Calculated properties

We ran HISS on In2NZn6 (Fm-3m) and found that its wavenumber of the lowest-lying optical phonon at the Brillouin zone centre (negative if imaginary) is 56.83 cm^-1. We ran r2SCAN+D3(BJ) on N2O2Pt (R-3m) and found that its E_form is -0.32 eV/atom. In the lab, AlSb (F-43m) shows a formation enthalpy of -50.4 kJ/mol (298 K, tabulated standard enthalpy). We ran r²SCAN on wurtzite aluminium antimonide and found that its E_form is -0.26 eV/atom. We ran GGA-PBEsol on Lu2CuO4 (Cmce) and found that its volume is 11.6 Å^3/atom. When Ca2SeTe (R-3m) is calculated with r²SCAN, the E_form is -2.10 eV/atom. When Pt3Ga (R-3m) is calculated with r²SCAN, the unit-cell edge length a is 5.527 Å, the c-axis lattice parameter is 6.767 Å, the crystal density is 18.22 g cm⁻³, the avg. NN distance r_NN is 2.763 Å and the mean separation ⟨d⟩ between gallium and its 12 closest neighbors is 2.763 Å. When S2Se2TiW (P-6m2) is calculated with rVV10, the wavenumber of the lowest-lying optical phonon at the Brillouin zone centre (negative if imaginary) is 20.80 cm^-1. When CdMgTe2 (R3m) (-3% uniaxial strain along [0001], other dimensions held) is calculated with PET-OMAD-S (machine-learned potential), the E_strain is 5.648 meV/atom and the uniaxial stress σ (positive in tension) is -1.807 GPa. We ran HSE06+BSE on Ba4Hf3O12Sn (P4/mmm) and found that its 589 nm refractive index with excitonic contributions included is 2.156. When AlGaIn2Te4 (C2) is calculated with evGW0@r2SCAN, the computed E_g^dir is 1.547 eV. When NaHClBr (Cm) (+0.75% biaxial strain in the (100) plane) is calculated with r2SCAN+D3(BJ), the wavenumber of the lowest-lying optical phonon at the Brillouin zone centre (negative if imaginary) is 75.12 cm^-1, the one-third of the trace of the high-frequency dielectric tensor is 2.508 and the orientationally averaged refractive index in the long-wavelength limit is 1.584. We ran PET-OMat-S (machine-learned potential) on AlGaIn2N4 (P-42m) (-3% biaxial strain in the (001) plane) and found that its E_strain is 16.15 meV/atom and its mean in-plane stress (negative in compression) is -6.601 GPa. When Nb4W3Mo2 (P-3m1) is calculated with r²SCAN (remark: without LO-TO splitting), the ω_max(Γ) is 248 cm^-1. When lithium tetraselenophosphate (I-42m) is calculated with optPBE-vdW, the average electron effective mass is 1.03 m_e. When C2NVZr2 (I4/mmm) is calculated with r²SCAN, the total magnetic moment per atom is 0.23 μB per atom. We ran GGA-PBEsol on C6CrMoSi4 (P3m1) and found that its near-Fermi-level density of states (DOS, window half-width ≈ 0.4 eV) is 0.286 states/eV per atom, its spin polarization near E_F is 15.15 %, its shear modulus (VRH average) is 119.6 GPa, its Young's modulus (Voigt–Reuss–Hill average) is 302.7 GPa, its c11 is 409.5 GPa and its c12 is 132.7 GPa. We ran optB88-vdW on BaCu2Mg2 (I4/mmm) and found that its volume is 23.6 Å^3/atom. When Cd3MgS2Te2 (R3m) is calculated with rMS-RPBEl, the average electron effective mass is 0.13 m_e. We ran GGA-PBEsol on tetragonal rutile tin(IV) oxide (+0.8% uniaxial strain along [110]) and found that its wavenumber of the lowest-lying optical phonon at the Brillouin zone centre (negative if imaginary) is 107.8 cm^-1. We ran GGA-PBEsol on cadmium monoxide (F-43m) (at 3 GPa) and found that its Tr(κ_L)/3 at room temperature is 9.511 W/mK and its Tr(κ_L)/3 at room temperature with zero isotopic mass variance is 9.756 W/mK. When Mn4STe3 (R3m) is calculated with GAM (remark: not the ground state), the total magnetic moment per atom is 2.50 μB per atom. When BBa2HN2 (R-3m) is calculated with GGA-PBEsol, the harmonic mean of the directional hole effective masses is 1.095 m_e, the shear modulus (VRH average) is 9.82 GPa, the Young's modulus (Voigt–Reuss–Hill average) is 26.79 GPa, the c11 is 64.96 GPa and the c12 is 35.83 GPa. We ran r²SCAN on CoGe2IrLu (I-4m2) and found that its wavenumber of the lowest-lying optical phonon at the Brillouin zone centre (negative if imaginary) is 92.22 cm^-1. When Al2LaMg6 (P4/mmm) is calculated with GGA-PBEsol, the E_form is -0.13 eV/atom. We ran HSE on Mo3Ni2V3 (R32) (remark: doubtful: the cell isn't fully relaxed) and found that its E_form is -0.05 eV/atom. When Ba3GaO (Pm-3m) (on the lattice of Ca3GaO) is calculated with r²SCAN, the near-Fermi-level density of states (DOS, window half-width ≈ 0.2 eV) is 0.720 states/eV per atom, the polarization-averaged intraband plasma energy is 4.778 eV and the orientationally averaged ρλ figure of merit is 12.00 10⁻¹⁶ Ω m². When CdMgSe3Zn (P1) is calculated with GW (G₀W₀@PBE), the computed E_g is 2.48 eV. When 3R-CuLaO2 (-1.2% biaxial strain in the (0001) plane) is calculated with PBEsol+U, the wavenumber of the lowest-lying optical phonon at the Brillouin zone centre (negative if imaginary) is 116.8 cm^-1. When Cs2HgSnTe4 (I-42m) is calculated with PET-OMAD-S (machine-learned potential), the shear modulus (VRH average) is 8.51 GPa, the Young's modulus (Voigt–Reuss–Hill average) is 21.58 GPa, the c11 is 28.78 GPa, the c12 is 8.46 GPa, the c13 is 6.47 GPa and the c33 is 39.75 GPa. We ran GGA-PBEsol on PbSnSe2 (P4/mmm) (+1.6% biaxial strain in the (001) plane) and found that its wavenumber of the lowest-lying optical phonon at the Brillouin zone centre (negative if imaginary) is -50.33 cm^-1. When BaGa4In4Sr3 (Pm) is calculated with GGA-PBEsol, the wavenumber of the lowest-lying optical phonon at the Brillouin zone centre (negative if imaginary) is 59.82 cm^-1. We ran revTPSS on CORu2 (R3m) and found that its volume is 10.5 Å^3/atom.